trigonal NbZrC (No. 156) | SevenNet-l3i5 (machine-learned potential) | arithmetic mean of the Voigt and Reuss shear moduli 63.84 GPa | Young's modulus (Voigt–Reuss–Hill average) 167.7 GPa | stiffness matrix element C11 273.5 GPa | stiffness matrix element C12 99.28 GPa | stiffness matrix element C13 90.09 GPa | stiffness matrix element C33 246.4 GPa
hexagonal CsBa$_2$PI$_2$ (No. 187), [0001], [11$\bar{2}$0] shear strain component = +2.25% | optB86b-vdW | electron effective mass m* 0.40 m_0
rhombohedral YOF (R-3m), +2.4% biaxial strain in the (0001) plane | PBE (remark: doubtful: the result may have an error that comes from the set-up or the analysis) | electron effective mass m* 1.34 m_0
Li3Au (Fm-3m) | revPBE+D3(BJ) | average DOS within approximately ±0.2 eV of the Fermi level 0.310 states/eV per atom | ⟨v$_F$⟩ 7.502 10⁵ m/s | arithmetic mean of the Voigt and Reuss shear moduli 13.61 GPa | Young's modulus (Voigt–Reuss–Hill average) 37.24 GPa | stiffness matrix element C11 50.08 GPa | stiffness matrix element C12 45.56 GPa
tetragonal ZnSbPO (No. 129), at a pressure of 3 GPa | MACE-MPA-0 (machine-learned potential) | average volume per atom 16 A^3/atom
rhombohedral TlCrS$_2$ (No. 160) | PW91 | average DOS within approximately ±0.2 eV of the Fermi level 0.341 states/eV per atom | ⟨v$_F$⟩ 2.470 10⁵ m/s | electron spin polarization in an energy window around E$_F$ 53.09 % | largest local spin magnetic moment μ$_{spin}$ 2.872 Bohr magnetons
hexagonal ScFeGe (No. 189), -1% isotropic strain within the (10$\bar{1}$0) plane | PET-OMat-S (machine-learned potential) | average volume per atom 16 A^3/atom
rutile TiO$_2$, -1% strain applied along the [001] axis | rSCAN | average volume per atom 10 A^3/atom; vs measured: unstrained TiO2 (P42/mnm): volume 10.41 Å³/atom (diffraction)